Calculations on a two-dimensional (2D) nanosheet of W2Te3S with DFT-r2SCAN (remark: doubtful) yield an electron affinity χ of 3.34 eV.

With DFT (LDA), we obtain for cubic In (indium) [Im-3m, cubic] a density of states N(E) averaged over approximately EF ± 0.2 eV of 0.451 states/eV per atom and a mean Fermi speed of 15.04 10⁵ m/s.

With DFT (LDA), we obtain for neutral antisite copper on the gallium sublattice in theta-Ga2Cu [P4/mmm, tetragonal] (24-atom cell, Cu-rich) a formation enthalpy of 0.13 eV.

With DFT-PBEsol, we obtain for the (010) surface of BaIn2Al2 [Imm2] (9.5 Å film) a mean distance to the closest neighbouring atom of 2.915 Å, a film thickness t from the outermost nuclear positions of 7.614 Å and a shortest interatomic distance of 2.705 Å.

Calculations on a neutral vacancy on the gallium sublattice (site 1 of 2) in monoclinic AlGa3B2P6 [Cm, monoclinic] (36-atom cell) with DFT-PBE (remark: doubtful) yield a net magnetic moment of the simulation cell (spin only) of 0.219 Bohr magnetons and a maximum local spin moment of 0.020 Bohr magnetons.

With PBE+D3(BJ), we obtain for Hf3TaSSe7 [Cm] a formation energy per atom of -1.22 eV/atom.

Calculations on NaZnAs [P4/nmm] with HSEsol yield a computed VBM–CBM gap of 1.16 eV.

Calculations on cubic Sn3CaS4 [Pm-3m, cubic] with DFT-PBEsol yield a bulk elastic modulus of 62 GPa.

With DFT-PBE, we obtain for ilmenite-type LiNbO3 [R-3] an atomic volume of 11.5 Å³/atom. In experiments on it, the volume is 11.26 Å³/atom (diffraction).

Calculations on a γ''-iron mononitride(110) slab (10.5 Å film) with DFT-PBE yield a density of states N(E) averaged over approximately EF ± 0.2 eV of 0.695 states/eV per atom.

With DFT-PBE, we obtain for the (110) surface of rock-salt SnAs [Fm-3m] (12.1 Å film) (remark: doubtful: it includes the strain energy of another functional's geometry) an E_surf of 0.42 J/m^2.

With DFT-PBE, we obtain for a neutral O interstitial in ZnSnPAs [R3m] (28-atom cell) a maximum atomic displacement in the host lattice of 0.545 Å.

Calculations on a two-dimensional (2D) nanosheet of tetragonal Fe2PCl [P4mm, tetragonal] (2 layers) with rev-vdW-DF2 yield a mean distance to the closest neighbouring atom of 2.317 Å, a thickness between the outermost atoms of 8.899 Å and a mean interlayer distance of 5.683 Å.

With DFT-PBEsol, we obtain for a neutral vacancy on the aluminum sublattice (site 1 of 4) in hexagonal Al7Co [P-6m2, hexagonal] (32-atom cell) (remark: doubtful) a net magnetic moment of the simulation cell (spin only) of 2.409 Bohr magnetons.

With DFT-PBE, we obtain for an orthorhombic MoWSi4(100) slab [Cmmm, orthorhombic] (6.8 Å film) a mean distance to the closest neighbouring atom of 2.558 Å, a film thickness t from the outermost nuclear positions of 4.604 Å and a shortest interatomic distance of 2.525 Å.

Calculations on rhombohedral TiGa [R-3m, rhombohedral] with DFT-PBEsol yield a density of states N(E) averaged over approximately EF ± 0.4 eV of 1.164 states/eV per atom.

Calculations on a double perovskite BYNO(110) slab (5.9 Å film) with DFT-r2SCAN yield an electron affinity χ of 2.45 eV.

Calculations on a trigonal In2PAs(11-20) slab [P3m1, trigonal] (6.4 Å film) with HSE03 yield a computed smallest valence-to-conduction band gap at the same k-point of 1.762 eV.

Calculations on Ag4SO [P-43m] with r2SCAN0+D4 (remark: doubtful: it includes the strain energy of another functional's geometry) yield an energy relative to the composition-weighted average of Ag2O and Ag2S in their Pn-3m forms of -17.32 meV per atom.

With DFT-PBE, we obtain for a (010) slab of orthorhombic TiSiO4 (titanium orthosilicate) [Cmmm, orthorhombic] (9.5 Å film) a mean distance to the closest neighbouring atom of 1.833 Å, a film thickness t from the outermost nuclear positions of 8.692 Å and a shortest interatomic distance of 1.718 Å.

With DFT (LDA), we obtain for a neutral Si vacancy (6-fold site) in Ge3Si3N8 [R-3m] (28-atom cell, from the pure elements) (remark: doubtful: it includes the strain energy of another functional's geometry) a formation enthalpy of 10.13 eV.

Calculations on lead incorporated on the silver sublattice in hexagonal Al4Ag [P-6m2, hexagonal] (25% Pb) with revPBE yield a density of states N(E) averaged over approximately EF ± 0.4 eV of 0.385 states/eV per atom.

Calculations on O substituting for N (next to 6 Zr) in HfZr3N4 [Pm-3m] (1 in 16) with DFT-PBEsol yield a cell parameter a of 4.540 Å, an average distance from the dopant site to its 6 nearest neighbors of 2.352 Å and a change in cell volume per atom of 0.114 %.

With DFT-r2SCAN, we obtain for a tetragonal AgInTe2(100) slab [P-42_1m, tetragonal] (11.0 Å film) an electron affinity χ of 4.74 eV.

With DFT-PBE, we obtain for monoclinic Cs2Rb2Se3S3 [Cm, monoclinic] an atomic volume of 36.1 Å³/atom.

With DFT-PBE, we obtain for a monoclinic AlBN2(010) slab [Cm, monoclinic] (6.8 Å film) an ionization potential of 4.59 eV.

With PET-OMat-S (machine-learned potential), we obtain for Ru4Rh2CoNiAl8 [Cmmm] a formation energy per atom of -0.76 eV/atom.

Calculations on S substituting for N (next to 3 Mo and 3 Nb) in Nb2MoN3 [P-6m2] (1 in 12) with PET-OMAD-S (machine-learned potential) yield a substitution energy of 1.88 eV.

With DFT-PBEsol, we obtain for niobium incorporated on the titanium sublattice (site 2 of 3) in rhombohedral Ti3HfC3N [R3m, rhombohedral] (1 in 12) a density of states N(E) averaged over approximately EF ± 0.4 eV of 0.216 states/eV per atom.

Calculations on the (110) surface of zinc-blende GaSb [F-43m] (4.3 Å film) with DFT-PBEsol yield an ionization potential of 4.85 eV. In experiments on it, the ionisation energy is 4.91 eV ((110) face).

Calculations on rhombohedral SnPbSTe [R3m, rhombohedral] with DFT-HSE06 yield a computed VBM–CBM gap of 0.33 eV.

Calculations on a neutral vacancy on the silver sublattice in hexagonal AgSrAs [P6_3/mmc, hexagonal] (24-atom cell) with DFT (LDA) yield a computed occupied-unoccupied gap of 0.000 eV.